DFT results

r²SCAN run on Ge₃Si₂C (I4̄m2), ε_biax = -1% in the (001) plane finished: volume = 17.8 Å³/atom
r²SCAN run on Nb₃In (P6₃/mmc) finished: volume = 18.9 Å³/atom; vs lab value: Nb3In (Pm-3n): volume 18.64 Å³/atom (diffraction)
r²SCAN run on TiNbGaC (P3̄m1) finished: volume = 14.0 Å³/atom
LDA run on Hf₅C (R3̄m) finished: volume = 18.3 Å³/atom
PET-OMAD-S (machine-learned potential) run on A15 Ta₃Sn finished: volume = 18.1 Å³/atom; vs lab value: volume 18.36 Å³/atom (diffraction)
r²SCAN run on In₂Al₅P₃As₄ (R3m) finished: volume = 23.3 Å³/atom
PBEsol run on Mg₃ZrTi₂Pd₆ (Immm) finished: volume = 15.9 Å³/atom
LDA run on HfW (Fd-3m) finished: volume = 17.3 Å³/atom